{"compound": "P2H4S2", "space_group": "C2/c", "method": "r2SCAN+D4", "density [g/cm³]": 1.62, "energy above competing phases [meV/atom]": 94}
{"compound": "YCrS₃", "space_group": "Pnma", "method": "r2SCAN meta-GGA", "density [g/cm³]": 4.13, "cohesive energy [eV/atom]": 5.00}
{"compound": "rhombohedral aluminum carbide", "space_group": "R3̄m", "method": "diffusion Monte Carlo on cohesion (with LDA's fixed nodes, against r2SCAN)", "correction by diffusion Monte Carlo to the cohesive energy [eV per atom]": -0.03}
{"compound": "Li₆NBrCl₂", "space_group": "C2/m", "method": "HSE06 hybrid DFT", "calculated band gap [eV]": 3.67}
{"compound": "Fe₃VO₆", "space_group": "C2/c", "method": "r2SCAN+U", "volume [Å³ per atom]": 10.9}
{"compound": "PtPb₂", "space_group": "I4/mmm", "method": "DFT (PBE)", "density [g/cm³]": 12.98, "energy above competing phases [meV/atom]": 70, "cohesive energy [eV/atom]": 3.91, "states at Fermi level [per eV per atom]": 0.64}
{"compound": "MgCdSiS₄", "space_group": "I4̄", "method": "HSE06 hybrid DFT", "calculated band gap [eV]": 3.57}
{"compound": "Li₄CaAs₂", "space_group": "R3̄m", "method": "r2SCAN meta-GGA", "formation energy [eV per atom]": -0.99}
{"compound": "Na2SiO3", "space_group": "Cmc21", "method": "HSE06 hybrid DFT", "volume [Å³ per atom]": 12.9, "lab value": "volume 12.58 Å³/atom (diffraction)"}
{"compound": "KCu₄AsSe", "space_group": "R3m", "method": "DFT-LDA", "density [g/cm³]": 6.32, "states at Fermi level [per eV per atom]": 0.236}
{"compound": "MnZrI₆", "space_group": "P3̄1c", "method": "r2SCAN+U+rVV10", "volume [Å³ per atom]": 37.7}
{"compound": "CsAuS₃", "space_group": "P2₁/c", "method": "DFT (PBEsol)", "formation energy [eV per atom]": -0.47}
{"compound": "Cs₃NiO₂(CO₃)", "space_group": "P1̄", "method": "r2SCAN+U", "remark": "the magnetic order is undecided", "largest atomic moment [μB]": 0.81, "magnetisation [T]": 0.05, "lead of parallel spins over the best other order [meV per magnetic atom]": 0.0}
{"compound": "Rb₂O₃(ClO₄)", "space_group": "P2₁/m", "method": "r2SCAN meta-GGA", "density [g/cm³]": 2.87, "energy above competing phases [meV/atom]": 43, "cohesive energy [eV/atom]": 2.97}
{"compound": "KLuHgTe₃", "space_group": "Cmcm", "method": "r2SCAN meta-GGA", "net magnetic moment [μB per atom]": 0.00}
{"compound": "FeF4", "space_group": "I41md", "method": "DFT (PBE)", "largest atomic moment [μB]": 2.81, "magnetisation [T]": 0.00, "lead of parallel spins over the best other order [meV per magnetic atom]": -27}
{"compound": "Sr2CoAl2O7", "space_group": "P-421m", "method": "r2SCAN meta-GGA", "net magnetic moment [μB per atom]": 0.00}
{"compound": "CeZr2O6", "space_group": "P42/nmc", "method": "HSE06 hybrid DFT", "calculated band gap [eV]": 3.94}
{"compound": "Cs₂CaCl₄", "space_group": "Cmcm", "method": "r2SCAN+rVV10", "calculated least direct gap [eV]": 5.35}
{"compound": "cadmium diarsenide", "space_group": "Pna2₁", "method": "DD-r2SCANH with spin-orbit coupling", "calculated band gap [eV]": 1.69, "lab value": "CdAs2 (I4122): band gap 1.0 eV (298 K)"}
{"compound": "Ba2FeRuO6", "space_group": "Fm-3m", "method": "r2SCAN meta-GGA", "volume [Å³ per atom]": 12.9}
{"compound": "KNaFe2O4", "space_group": "C2221", "method": "DFT (PBE)", "volume [Å³ per atom]": 15.3}
{"compound": "LaY₃P₄", "space_group": "R3̄m", "method": "r2SCAN+rVV10", "volume [Å³ per atom]": 23.9}
{"compound": "Y₂Zn₁₇", "space_group": "R3̄m", "method": "r2SCAN meta-GGA", "formation energy [eV per atom]": -0.28, "lab value": "formation enthalpy -533 kJ/mol (298 K, Zn vapour pressure)"}